DFT results

Calculations on a (001)-oriented surface of Ga4GeSb2Te (I-42m, no. 121) (top layer a half-occupied layer of Sb, then 2 Ga, from the bulk band edges) with HSE06 yield a conduction band minimum below the vacuum level of 4.06 eV.
With r2SCAN+U, we obtain for a (010)-oriented surface of Fe2GeO5 (P-1, no. 2) (top layer Fe2O4, then FeGe2O4, from the bulk band edges) a conduction band minimum below the vacuum level of 4.44 eV.
With r2SCAN+rVV10, we obtain for the (102) surface of Zn3BeTe4 (I-42m) (ending in Te over Zn3BeTe2, from the bulk band edges) a conduction band minimum below the vacuum level of 3.10 eV.
With HSE06, we obtain for the (010) surface of LiCaGaN2 (P21/c) (ending in CaGaN over LiN, from the bulk band edges) a conduction band minimum below the vacuum level of 0.81 eV.
With HSE06, we obtain for a (001)-oriented surface of BiAgF4 (P4/mmm, no. 123) (top layer a half-occupied layer of Ag, then 2 F, from the bulk band edges) a conduction band minimum below the vacuum level of 2.14 eV.
Calculations on a (110)-oriented surface of AlLa3O6 (Cmc2_1, no. 36) (top layer O, then La and O, from the bulk band edges) with r²SCAN yield a conduction band minimum below the vacuum level of 0.28 eV.
Calculations on the (10-1) surface of SrP7 (P21/c) (ending in Sr over P, from the bulk band edges) with HSE06 yield a conduction band minimum below the vacuum level of 2.69 eV.
With HSE06, we obtain for the (20-1) surface of Ag2In2SeS3 (C2) (ending in Ag over S, from the bulk band edges) a conduction band minimum below the vacuum level of 4.82 eV.
Calculations on a (110)-oriented surface of dipotassium dodecafluorododecaborate (C2/c, no. 15) (top layer 2 F (out of 3 F), then a half-occupied layer of K, F (out of 3 F) and 2 B, from the bulk band edges) with r²SCAN yield a conduction band minimum below the vacuum level of 3.39 eV.
With r2SCAN+rVV10, we obtain for a (010)-oriented surface of AlGaSe3 (Cc, no. 9) (top layer a half-occupied layer of Ga2Se2, then AlSe2, from the bulk band edges) a conduction band minimum below the vacuum level of 4.36 eV.
Experimentally, WSe2 (P63/mmc) has an electron affinity of 4 eV (n-type). With r2SCAN+rVV10, we obtain for a (0001)-oriented surface of tungsten(IV) selenide (P6_3mc, no. 186) (top layer Se, then W, Se and Se, from the bulk band edges) a conduction band minimum below the vacuum level of 3.93 eV.
With r2SCAN+rVV10, we obtain for a (110)-oriented surface of dipotassium trisulfide (Cmc2_1, no. 36) (top layer K, then S and S, from the bulk band edges) a conduction band minimum below the vacuum level of 2.46 eV.
With HSE06, we obtain for a (001)-oriented surface of ZrBaN2 (P4/nmm, no. 129) (top layer Ba, then N, from the bulk band edges) a conduction band minimum below the vacuum level of 0.48 eV.
With r²SCAN, we obtain for a (101)-oriented surface of scheelite-type potassium tetraoxorhenate(VII) (top layer O, then O, Re and O, from the bulk band edges) a conduction band minimum below the vacuum level of 4.59 eV.
Calculations on a (123)-oriented surface of Mg7Ba6F26 (Immm, no. 71) (top layer a half-occupied layer of F, then F, 2 F, F, a half-occupied layer of F and MgF5, from the bulk band edges) with r²SCAN yield a conduction band minimum below the vacuum level of 0.53 eV.
With HSE06, we obtain for the (11-1) surface of Ag4MnGe2S7 (Cc) (ending in S over Ag, from the bulk band edges) a conduction band minimum below the vacuum level of 4.21 eV.
Calculations on a (010)-oriented surface of NbCa7Si2N9 (P2_1/m, no. 11) (top layer a half-occupied layer of Ca, then Ca, a half-occupied layer of Ca and 2 N, from the bulk band edges) with HSE06 (remark: The ionisation energy lies outside the usual range, so it may be wrong) yield a conduction band minimum below the vacuum level of -1.32 eV.
With r²SCAN, we obtain for a (20-1)-oriented surface of PdLa4O7 (C2/m, no. 12) (top layer O, then La, from the bulk band edges) a conduction band minimum below the vacuum level of 3.67 eV.
With r²SCAN, we obtain for the (101) surface of Sr3Al2O6 (I4/mmm) (ending in AlO over O, from the bulk band edges) a conduction band minimum below the vacuum level of 1.69 eV.
With r2SCAN+rVV10, we obtain for a (0001)-oriented surface of TeSe2 (R-3m, no. 166) (top layer Se, then Te, from the bulk band edges) a conduction band minimum below the vacuum level of 5.35 eV.
Calculations on a (001)-oriented surface of Cd2GeSiAs4 (I-4, no. 82) (top layer a half-occupied layer of As, then CdSi, from the bulk band edges) with r2SCAN+rVV10 yield a conduction band minimum below the vacuum level of 4.63 eV.
With r2SCAN+U, we obtain for a (010)-oriented surface of VBa2O4 (P2_1/c, no. 14) (top layer a half-occupied layer of Ba2O2, then Ba, from the bulk band edges) (remark: The ionisation energy lies outside the usual range, so it may be wrong) a conduction band minimum below the vacuum level of 0.38 eV.
Calculations on a (121)-oriented surface of AlYS3 (Pnma, no. 62) (top layer 3 S, then S, from the bulk band edges) with r²SCAN yield a conduction band minimum below the vacuum level of 4.10 eV.
Calculations on a (101)-oriented surface of GaZn2AgSe4 (I-42m, no. 121) (top layer a half-occupied layer of Ag, then Se, from the bulk band edges) with HSE06 yield a conduction band minimum below the vacuum level of 4.21 eV.
Calculations on a (100)-oriented surface of PtNd2BaO5 (P4/mbm, no. 127) (top layer Nd, then 2 O, from the bulk band edges) with r²SCAN (remark: 4f levels left out) yield a conduction band minimum below the vacuum level of 0.56 eV.
With HSE06, we obtain for a (110)-oriented surface of Y3AsO6 (Cmc2_1, no. 36) (top layer O, then As, from the bulk band edges) a conduction band minimum below the vacuum level of 0.99 eV.
Measurements on CaSe (Fm-3m) find an electron affinity of 2.32 eV (temperature dependence of conductivity and thermionic emission). With r2SCAN+rVV10, we obtain for the (100) surface of rock-salt CaSe (Fm-3m) (ending in CaSe over CaSe, from the bulk band edges) a conduction band minimum below the vacuum level of 2.48 eV.
With HSE06, we obtain for a (10-10)-oriented surface of rhombohedral cesium trichlorogermanate (top layer 2 Cl, then CsGe, from the bulk band edges) a conduction band minimum below the vacuum level of 2.76 eV.
Calculations on a (100)-oriented surface of Ge2SiS4 (P2_1/c, no. 14) (top layer Ge, then S, from the bulk band edges) with r2SCAN+rVV10 yield a conduction band minimum below the vacuum level of 3.30 eV.
Calculations on the (001) surface of ZnInVF6 (C2) (ending in half a plane of In over 3 F, from the bulk band edges) with r2SCAN+U yield a conduction band minimum below the vacuum level of 4.12 eV.
Calculations on a (001)-oriented surface of Co4La2Ba2O11 (Pmmm, no. 47) (top layer Co2O3, then 2 O, from the bulk band edges) with r²SCAN yield a conduction band minimum below the vacuum level of 5.23 eV.
With HSE06, we obtain for a (210)-oriented surface of celestine (strontium sulphate) (Pnma, no. 62) (top layer O, then O and SrSO2, from the bulk band edges) a conduction band minimum below the vacuum level of 0.90 eV.